NiNb2S5 in Cmcm by GFN1-xTB (tight binding) (remark: doubtful: it relaxed to a cell whose proportions differ from the given one's by over 8%) -> N(E) within ~0.4 eV of EF 0.874 states/eV per atom
Sn2SiS4 in P21/c, +3% uniaxial strain along [010] by HSE06@PBE -> calculated Eg 2.6 eV [experiment: unstrained Sn2SiS4 (monoclinic, P21/c): band gap = 2.0 eV]
Pb2NbSnO6 in P4/mmm by PET-OMAD-S (machine-learned potential) -> V/N 13 Å3/atom
rhombohedral La2FeBiO6 in R-3 by CHGNet 0.3.0 (machine-learned potential) (remark: not the ground state) -> V/N 15 Å3/atom
monoclinic Ni2Cu3 in C2/m, +2.4% biaxial strain in the (001) plane by EAM (force field) -> strain energy 7.817 meV per atom, half-trace of the in-plane stress tensor (compression negative) 4.168 GPa
Rb2PbCl6 in Fm-3m by PET-OMAD-S (machine-learned potential) (remark: without LO-TO splitting) -> highest Γ-point phonon frequency 266 cm^-1
Al3PAs2 in P3m1 by PET-MAD-S 1.6 (machine-learned potential) (remark: without LO-TO splitting) -> highest Γ-point phonon frequency 430 cm^-1
Nb4CrCN4 in R3m by PET-OMat-S (machine-learned potential) -> V/N 11 Å3/atom
orthorhombic AlBN2 in Pmm2 by vdW-DF -> hole effective mass (harmonic mean over directions) 1.892 m_0
rhombohedral ZrGe4SiN8 in R3m by PBEsol -> lowest optical-branch frequency at the BZ center (negative for an imaginary mode) 142.6 cm^-1, relative permittivity εr (electronic contribution, averaged over directions) 7.557, isotropically averaged refractive index n(λ → ∞) 2.749
α-LiH2N in I-4, -3% biaxial strain in the (110) plane by PBEsol -> V/N 7 Å3/atom [experiment: unstrained LiH2N (I-4): volume = 8.15 Å³/atom (diffraction)]
trigonal ordered AlTe0.25Se0.25S0.5 in P3m1 by PBE+D3(BJ) (remark: doubtful: the gap is so narrow that the bands may be inverted) -> effective mass of electrons 0.53 m_0
tetragonal PbFe2SnO6 in P4/mmm by MACE-MPA-0 (machine-learned potential) -> V/N 12 Å3/atom
monoclinic Fe5CoNi2B8 in Pm by PBEsol -> distance from cobalt to the closest atom in its first coordination shell 2.087 angstrom, longest center-to-vertex distance in the Co coordination polyhedron 2.123 angstrom
rhombohedral InTe in R3m by r2SCAN+D3(BJ) (remark: doubtful: it includes the strain energy of another functional's geometry) -> total energy with respect to the P-6m2 structure -0.38 meV per atom
low quartz (SiO2), +0.5% biaxial strain in the (0001) plane by PBE+D4 (remark: doubtful: the differences between the cells may be largely numerical noise or rounding) -> hole effective mass (harmonic mean over directions) 3.266 m_0